Calculated properties

tetragonal IrAu₂Zn₅(100) surface (I4/mmm), 4.0-Å-thick slab
functional: SOGGA
D(E) averaged from about 0.2 eV below to about 0.2 eV above E_F: 0.331 states/eV per atom

Ca₂RhZn₃, (10-10)-oriented film, roughly 9 angstroms thick, using the ordered phase's crystallographic axes, outermost calcium atoms replaced by barium
functional: mBEEF
D(E) averaged from about 0.2 eV below to about 0.2 eV above E_F: 0.571 states/eV per atom

monoclinic Sc₅AsTe₅(100) surface (C2/m), 6.0-Å-thick slab
functional: LDA
calculated bandgap energy: 0.00 eV

trigonal dicobalt nitride(11-20) surface (P-31m), 6.9-Å-thick slab
functional: PET-OMat-S (machine-learned potential)
surface formation energy: 1.60 J/m^2

monoclinic In₃Ga₃P₂As₄ (Pm)
functional: HSE06
remark: doubtful: it includes the strain energy of another functional's geometry
mixing energy relative to In₃PAs₂ and Ga₃PAs₂ in the Pm structure: 23.09 meV per atom

YbNiAl (P-62m), (10-10) surface, 22.8 Å film
functional: PBEsol
vacuum work function: 2.96 eV

SnS2 (Fd-3m)
functional: MACE-MPA-0 (machine-learned potential)
volume: 23.8 Å^3/atom

monoclinic HfTaSe₂Te₂ (P2/m), 2D sheet, 1 layer thick
functional: LDA
D(E) averaged from about 0.2 eV below to about 0.2 eV above E_F: 0.484 states/eV per atom

rhombohedral Ca₄La (R-3m), neutral La vacancy, 35-atom host supercell
functional: r2SCAN
D(E) averaged from about 0.4 eV below to about 0.4 eV above E_F: 1.204 states/eV per atom

trigonal silver aluminum sulfide (P3m1), Te at the Al position, with 25% tellurium
functional: WC
calculated largest energy gap near the Fermi level: 0.379 eV
calculated ε(lowest unoccupied) − ε(highest occupied): 0.000 eV
measured: undoped AgAlS2 (I-42d): band gap 3.19 eV (single crystal, 300 K, thermoreflectance)

hexagonal chromium dinitride(11-20) surface (P-6m2), 5.4-Å-thick slab
functional: r2SCAN
remark: doubtful
surface formation energy: 2.40 J/m^2

SrZnSi (P63/mmc), neutral Sr vacancy, 24-atom cell
functional: r2SCAN
mean outward NN displacement Δr around the defect: -0.020 angstrom
max. displacement of host atoms: 0.080 angstrom

BaCa2Mg2In2 (R-3m), (11-20) surface, 7.6 Å film
functional: r2SCAN
average nearest-neighbor distance: 3.158 angstrom
geometric slab thickness excluding atomic radii: 6.000 angstrom
shortest interatomic distance d_min: 2.934 angstrom

Cu5Ge (C2/m), neutral Cu-on-Ge antisite, 36-atom cell, Cu-rich
functional: LDA
remark: doubtful: it includes the strain energy of another functional's geometry
formation energy E_f: 0.26 eV

tetragonal BaMg₂As₂(100) surface (I4/mmm), 12.9-Å-thick slab
functional: TASK
conduction band minimum below the vacuum level: 2.17 eV

tetragonal CaLa₂Cu₃ (P4/mmm), Sr at the La position, sublattice concentration 1/8
functional: MACE-MPA-0 (machine-learned potential)
energy of substitution: 0.37 eV

hexagonal ZrTa₂ (P6₃/mmc), W at the Ta position (6-fold site), sublattice concentration 1/24
functional: r2SCAN
D(E) averaged from about 0.4 eV below to about 0.4 eV above E_F: 1.379 states/eV per atom

Ir₂Rh, (001)-oriented film, approx. thickness 11 Å, Au instead of the outermost Rh
functional: rev-vdW-DF2
vacuum work function: 5.82 eV

A15 niobium-tin (Pm-3n), Zr at the Nb position, sublattice concentration 1/24
functional: r2SCAN
remark: doubtful: the cells may differ in a second way, such as a distortion that only some of them made, so their differences needn't come from the stated change
energy of substitution: -0.01 eV

ordered InP₀.₇₅Sb₀.₂₅, (11-20)-oriented film, ~11 Å slab cut parallel to {110} of the cubic parent structure, with Bi occupying the outermost Sb sites
functional: HSE12s
calculated bandgap energy: 1.19 eV

Cd6STe5 (P3m1), Al substituting for Cd (site 4 of 6), 1 in 18
functional: BEEF-vdW
remark: doubtful: it includes the strain energy of another functional's geometry
energy of substitution: 0.68 eV

Sc2Te (I4/mmm), W substituting for Sc (5-fold site), 1 in 20
functional: PBEsol
D(E) averaged from about 0.4 eV below to about 0.4 eV above E_F: 0.938 states/eV per atom

Sn2Se3 (R-3c), (0001) surface, 9.7 Å film
functional: r2SCAN
average nearest-neighbor distance: 2.743 angstrom
geometric slab thickness excluding atomic radii: 8.456 angstrom
shortest interatomic distance d_min: 2.694 angstrom

NbMo3 (Fm-3m)
functional: SevenNet-0 (machine-learned potential)
E_f: -0.14 eV per atom

AlY (Pm-3m), (110) surface, 10.1 Å film
functional: LDA
D(E) averaged from about 0.2 eV below to about 0.2 eV above E_F: 0.603 states/eV per atom

tetragonal LaYNb₂O₈ (I-4)
functional: SevenNet-l3i5 (machine-learned potential)
ω_max(Γ) of the simulation cell: 767.1 1/cm

monoclinic calcium metavanadate(001) surface (C2/c), 11.1-Å-thick slab
functional: r2SCAN
VBM depth below vacuum: 7.10 eV

CuGaSTe (Cc)
functional: BEEF-vdW
remark: doubtful: it includes the strain energy of another functional's geometry
E_f: -0.41 eV per atom

iron metagermanate clinopyroxene(001) surface (C2/c), 7.5-Å-thick slab
functional: PBEsol+DMFT
calculated bandgap energy: 1.29 eV

tetragonal ordered W₀.₇₅Mo₀.₂₅(100) surface (I4/mmm), 4.5-Å-thick slab
functional: HSE06
calculated bandgap energy: 0.00 eV

Mn4GeS8, (001) film, about 14 Å thick (on the ordered crystal's own axes), with Te for the outermost S
functional: optB88-vdW
remark: doubtful
net spin moment: 0.20 μB/atom

RuPt9Pd2 (P4/mmm), Al substituting for Pt (site 1 of 4), 1 in 18
functional: PBEsol
D(E) averaged from about 0.4 eV below to about 0.4 eV above E_F: 1.247 states/eV per atom